Calculations on GaInSbAs3 in P3m1 with GGA-PBE (remark: without LO-TO splitting) yield a maximum zone-center phonon frequency (no LO-TO splitting) of 221 1/cm. With PBE+U, we obtain for Cu3VI6O18 in P-1 a largest local magnetic moment (spin contribution) of 1.890 μ_B. Calculations on PbGeSi4N8 in R3m with GFN1-xTB (tight binding) yield an elastic modulus C13 of 96.79 GPa, an elastic modulus C33 of 361.1 GPa and an elastic modulus C44 of 140.4 GPa. With GGA-PBE, we obtain for the manganese iron aluminum antimonide MnFeAlSb in P2_1 (uniaxial strain ε = +1.5% along [001]) an average volume per atom of 14.9 Å3/atom. Calculations on Pt2CuAl6 intermetallic in P-3m1 with LDA yield a density of states N(E) averaged over approximately E_F ± 0.2 eV of 0.341 states/eV per atom. With HSE06@PBE, we obtain for the gallium aluminum indium phosphide Ga6AlInP8 in Pm (uniaxial strain ε = -1.6% along [010]) a calculated smallest direct gap of 2.098 eV. With HSE06@PBE, we obtain for AlBNP in P3m1 (-3% biaxial strain in the (0001) plane, other dimensions held) a calculated bandgap energy of 1.50 eV. Calculations on the lithium strontium tin sulfide Li2SrSnS4 in I-42m (uniaxial strain ε = +2.4% along [100]) with GW (G₀W₀@PBE) yield a calculated bandgap energy of 3.88 eV. Experiment gives unstrained Li2SrSnS4 (I-42m) a band gap of 3.1 eV (powder, optical absorption edge).